DFT results

r2SCAN predicts that costibite CoSbS [Pmn21] (axes a < b < c) has a unit cell dimension a of 3.623 Å, a b lattice parameter of 4.845 Å and a c of 5.817 Å. As measured, CoSbS (Pmn21) has a = 3.608, b = 4.873, c = 5.852 Å (diffraction, on the paper's own axes).
HSE06 gives wurtzite-structure AlN containing 8.33 at.% beryllium and 8.33 at.% zirconium relative to total cations (relaxed lattice parameters and positions (zero stress), one Al₄₀Be₄Zr₄N₄₈ SQS, no configurational averaging) (remark: not checked against measurements) an a-axis length of 3.137 Å and a lattice parameter c of 4.942 Å.